GGA-PBEsol predicts that rock-salt silver(I) chloride [No. 225] has a cell parameter a of 5.445 Å. In the lab, it shows a = 5.54 Å.
PET-OMat-S+D3(BJ) (machine-learned potential) predicts that a sheet of rhombohedral BiSbSe2Te [No. 160] (N = 3 layers) has a cleavage energy of 0.4 J/m2.
HSE06+D3(BJ) predicts that chalcopyrite CdGeP2 [I-42d] has a calculated VBM–CBM gap of 1.8 eV. In the lab, CdGeP2 (I-42d) shows a band gap of 1.72 eV (chalcopyrite).
PW91 gives the (110) surface of cubic NiHfSi [No. 216] (4.0 Å thin film) (remark: doubtful: it includes the strain energy of another functional's geometry) a surface energy γ of 2.3 J/m2.
rev-vdW-DF2 gives a sheet of trigonal Mn2P2As3Cl3 [No. 157] (N = 2 layers) a density of states within about 0.2 eV of the Fermi energy of 0.249 states/eV per atom, a spin polarization near the Fermi level of 4.26 % and a maximum local spin moment of 3.958 μB.
PET-OMAD-S (machine-learned potential) gives HfGeSi4N8 [R3m] a C44 of 169.8 GPa, a highest phonon frequency at q = 0 for the cell used in the calculation of 913.4 cm-1, a ΔE_mix vs. R3m GeSi2N4 and R3m HfSi2N4 of 33.59 meV atom⁻¹, a ν (Hill average) of 0.218, a polycrystalline P-wave velocity of 9.079 km/s and a polycrystalline shear wave velocity of 5.454 km/s.
B3LYP gives monoclinic AlGa2N3 [No. 8] a calculated VBM–CBM gap of 4.1 eV. Measurements on AlGa2N3 (alloy, P63mc) find a band gap of 4.09 eV (film, photoluminescence peak).
PBE+D3(BJ) gives monoclinic SbNbSe4 [No. 10] a cell parameter a of 5.814 Å, a b-axis length of 3.669 Å, a unit cell dimension c of 6.777 Å, a crystal density of 6.098 g/cm3, an avg. NN distance r_NN of 2.625 Å and a conventional unit cell angle β of 92.05 degrees.
MACE-MPA-0 (machine-learned potential) gives SnCuO2 [P4mm] (remark: doubtful: it includes the strain energy of another functional's geometry) a formation energy per atom of -0.9 eV atom⁻¹.
WC predicts that orthorhombic Ta3PbC2Ge2 [No. 35] (remark: doubtful: it includes the strain energy of another functional's geometry) has a formation energy per atom of 0.5 eV atom⁻¹.
GGA-PBEsol predicts that a K atom occupying a Ba lattice site in tetragonal Ba2CaWO6 (barium calcium tungstate) [No. 87] (1 out of 6) has a cell parameter a of 5.900 Å, a unit cell dimension c of 8.418 Å, a mean dopant-site bond length (CN = 12) of 3.007 Å and a lattice volume change on a per-atom basis of 0.332 %.
SCAN predicts that a Fe atom occupying a Zn lattice site (site 2 of 3) in monoclinic ordered Mg0.4Zn0.6O [No. 8] (1 out of 9) has a calculated width of the largest electronic gap close to E_F of 1.143 eV and a calculated HOMO-LUMO energy gap ΔE_HL of 0.000 eV. In experiments on Mg0.4Zn0.6O (alloy, wurtzite, P63mc), the optical gap is 4.35 eV (film, 298 K, approximate, excitonic absorption edge, barrier layers, optical transmittance).
PBEsol+D3(BJ) gives the (101) surface of tetragonal germania (7.3 Å thin film) an EA of 5.3 eV.
GFN1-xTB (tight binding) gives orthorhombic ordered Si0.5Ge0.5 [No. 44] a volume of 23 Å^3/atom.
GGA-PBE gives the (110) surface of CsKMnH6 [F-43m] (12.0 Å film) (remark: doubtful: it includes the strain energy of another functional's geometry) a surface energy γ of 0.1 J/m2.
GGA-PBE gives orthorhombic Ni2Pt3CoFe2 [No. 42] a density of states within about 0.4 eV of the Fermi energy of 0.926 states/eV per atom, a spin polarization near the Fermi level of -49.64 % and a maximum local spin moment of 2.890 μB.
r2SCAN meta-GGA predicts that the (001) surface of Al4GeO8 [C2/m] (15.2 Å film) has an EA of 4.1 eV.
HSE06 hybrid DFT predicts that a sheet of Hf3Se5S has a VBM depth below vacuum of 6.1 eV.
WC gives rhombohedral ZnCu3 [No. 166] a density of states within about 0.2 eV of the Fermi energy of 0.277 states/eV per atom and a Fermi-surface average of v_F of 10.35 10⁵ m/s.
DFT-LDA gives monoclinic Au3Ni [No. 12] a volume of 15 Å^3/atom.
GGA-PBEsol predicts that Sn2ZrTiO6 [I4mm] has a formation energy per atom of -2.4 eV atom⁻¹.
GGA-PBEsol predicts that the (11-20) surface of trigonal ordered InAs0.5P0.5 [No. 156] (6.3 Å thin film) has a VBM depth below vacuum of 5.4 eV.
GGA-PBEsol gives the (10-10) surface of trigonal Al3ScO6 [No. 164] (8.2 Å thin film) an EA of 3.3 eV.
HSE06@PBE gives a neutral S-on-Te antisite (site 2 of 3) in Sb4S3Te3 [Cm] (30-atom cell) a calculated width of the largest electronic gap close to E_F of 0.430 eV and a calculated HOMO-LUMO energy gap ΔE_HL of 0.430 eV.